Calculated properties

Q: What does DFT (r2SCAN) give for MgPtP (F-43m)?
A: The share of sunlight that a flat surface absorbs is 43 %, the plasmonic quality −ε1/ε2 at 532 nm is 0.00, the reflectance at 532 nm is 26 %, the transmittance of daylight through a film 10 nm thick is 62 % and the contrast of the reflectance between polarisations at 532 nm is 0 points.

Q: What does DFT (PBE) give for Li2IrAl (F-43m)?
A: The magnetic moment is 0.00 μB/atom.

Task: estimate the r²SCAN+rVV10 result for TlAu3Se2 (P-3m1).
Answer: density 10.10 g/cm³, energy above competing phases 103 meV/atom and cohesive energy 3.31 eV/atom

When HfSb2 (Pnnm) is measured, the volume is 24.00 Å³/atom (diffraction).
Task: estimate the DFT (r2SCAN) result for hafnium diantimonide (I4/mcm).
Answer: volume 23.9 Å³/atom

Task: estimate the r²SCAN+rVV10 result for BaBi4Te4 (P-3m1).
Answer: density 7.49 g/cm³, cohesive energy 3.06 eV/atom and states at Fermi level 0.025 per eV per atom

Task: estimate the DFT (r2SCAN) result for Hf4Al3 (P6/mmm).
Answer: formation energy -0.45 eV/atom

Q: What does r²SCAN+D4 give for As2Xe (P63/mmc)?
A: The volume is 34.1 Å³/atom.

Task: estimate the r²SCAN+rVV10 result for La3InI3 (Pm-3m).
Answer: volume 38.5 Å³/atom

Task: estimate the DFT (r2SCAN) result for Sc2Rh3In (P4/mmm).
Answer: density 8.63 g/cm³, energy above competing phases 54 meV/atom, cohesive energy 5.38 eV/atom and states at Fermi level 0.31 per eV per atom

Q: What does r²SCAN+rVV10 give for TiSnPo (P4/nmm)?
A: The volume is 23.4 Å³/atom.

Task: estimate the r²SCAN+rVV10 result for Tl3TaS4 (I-43m).
Answer: formation energy -0.79 eV/atom

Q: What does r²SCAN+rVV10 with independent particles and HSE06's gap, at 1064 nm give for NaNbTe2 (P6_3/mmc) (gap: HSE06, wavelength: 1064, thickness: 500)?
A: The refractive index at 1064 nm, if that lies below the direct gap is 4.76 and the birefringence at 1064 nm, if that lies below the direct gap is 2.177.

Task: estimate the r²SCAN+rVV10 result for Cs2KAsCl6 (Fm-3m).
Answer: calculated band gap 3.69 eV

Task: estimate the r²SCAN+rVV10 result for CaTaN2 (R-3m).
Answer: ratio of the second-greatest to the greatest of the three principal plasma energies 1

Q: What does r²SCAN+rVV10 give for LiCuZrS3 (P21/m)?
A: The density is 3.96 g/cm³, the energy above competing phases is -15 meV/atom and the cohesive energy is 4.90 eV/atom.

Task: estimate the r²SCAN+rVV10 result for Na2SrSbH (I4/mcm).
Answer: density-of-states mass of the electrons 0.75 mₑ, electron mass in the lightest direction 0.40 mₑ, electron mass in the heaviest direction 0.45 mₑ, electrons' distance to the next band at their edge 0.00 eV, density-of-states mass of the holes 0.93 mₑ and hole mass in the lightest direction 0.26 mₑ